compound & symmetry & system & method & mean atomic volume [Å^3/atom] & observed \\
\hline
ordered ZnS$_{0.75}$Se$_{0.25}$ & #156 & +1% axial strain in the [11$\bar{2}$0] direction & DFT (PBEsol) & 20.1 & - \\
rutile VO2 & P42/mnm & +1% uniaxial strain along [100] & PET-OMat-S (machine-learned potential) & 10.3 & unstrained VO2 (P42/mnm): volume = 9.77 Å³/atom (diffraction) \\
Al$_{2}$Cr$_{3}$Ta$_{5}$C$_{6}$ & #156 & (0001) plane strained biaxially by -1.5% & DFT (PBE) & 11.8 & - \\
ordered PtGe$_{0.25}$Si$_{0.75}$ & #36 & (001) plane strained biaxially by +1% & AM05 & 15.3 & - \\
Ga$_{2}$NP & #6 & (100) plane strained biaxially by +2% & MACE-MPA-0+D3(BJ) (machine-learned potential) & 15.8 & - \\
PbCsBr$_{3}$ & #38 & - & DFT (PBE) & 42.0 & PbCsBr3 (Pnma): volume = 39.83 Å³/atom (diffraction) \\
Ba3AlAs3 & Cmce & - & DFT (PBEsol) & 31.7 & volume = 32.33 Å³/atom (200 K, diffraction) \\
beta-V2N & P-31m & - & DFT (PBEsol) & 10.3 & - \\
Ti3O5 & C2/m & +0.5% biaxial strain in the (100) plane & GFN1-xTB (tight binding) & 10.0 & unstrained Ti3O5 (C2/m): volume = 10.93 Å³/atom (diffraction) \\
Ru4IrCu3Al6 & Amm2 & +0.5% biaxial strain in the (001) plane & DFT (PBEsol) & 13.1 & - \\
ordered Hf$_{0.5}$Zr$_{0.5}$Se$_{2}$ & #164 & (0001) plane strained biaxially by +0.75% & PET-OMat-S+D3(BJ) (machine-learned potential) & 24.6 & - \\
La$_{3}$BePS$_{4}$ & #215 & (001) plane strained biaxially by -1% & PET-OMAD-S (machine-learned potential) & 24.6 & - \\
PtTiS$_{4}$ & #10 & - & r²SCAN+rVV10 & 19.3 & - \\
MoSiC$_{2}$ & #115 & (001) plane strained biaxially by +1% & r2SCAN meta-GGA & 11.9 & - \\
PtAgCu2 & R-3m & +0.8% uniaxial strain along [0001] & PET-OMAD-S (machine-learned potential) & 13.8 & - \\
Mo3Fe3Sn2 & Amm2 & +1.2% uniaxial strain along [001] & DFT (PBEsol) & 15.2 & - \\
lautite (CuAsS) & - & (001) plane strained biaxially by -1% & DFT-LDA & 18.3 & unstrained CuAsS (Pnma): volume = 19.35 Å³/atom (298 K, diffraction) \\
Si2GeSn & Cm & -1% biaxial strain in the (001) plane & SevenNet-0 (machine-learned potential) & 24.3 & - \\
NiPdV & #44 & - & PET-OMat-S (machine-learned potential) & 13.0 & - \\
Al$_{2}$ScN$_{3}$ & #156 & (0001) plane strained biaxially by -1% & revTPSS & 11.7 & - \\
Al$_{3}$PAs$_{2}$ & #44 & - & DFT (PBEsol) & 22.1 & - \\
NbAlSr$_{2}$O$_{6}$ & #123 & +1.5% axial strain in the [100] direction & PET-OMAD-S (machine-learned potential) & 12.0 & - \\
Zn & #191 & - & PET-OMat-S (machine-learned potential) & 15.4 & Zn (P63/mmc): volume = 15.21 Å³/atom (diffraction) \\
Ga$_{4}$MnSrO$_{8}$ & #44 & - & PBE+U & 13.4 & - \\
NiIr$_{3}$Si$_{4}$ & #146 & - & PET-OMat-S (machine-learned potential) & 13.1 & - \\
InGa2AlO6 & R3 & +1.5% uniaxial strain along [0001] & MACE-MPA-0 (machine-learned potential) & 10.4 & - \\
Au2BaSnO4 & P-3m1 & - & WC & 18.7 & - \\
Pb$_{3}$Si$_{5}$ & #25 & (001) plane strained biaxially by -2% & r2SCAN meta-GGA & 26.5 & - \\
SnCd$_{2}$GeAs$_{4}$ & #5 & - & PET-OMat-S (machine-learned potential) & 28.0 & - \\
MgY2Ge2 & P4/mbm & - & SevenNet-0 (machine-learned potential) & 22.7 & - \\
MoNbCN & #5 & (001) plane strained biaxially by -1% & rSCAN & 10.5 & - \\
GaN & #194 & under 3 GPa pressure & DFT-LDA & 14.0 & GaN (P63mc) at ambient pressure: volume = 11.52 Å³/atom (diffraction) \\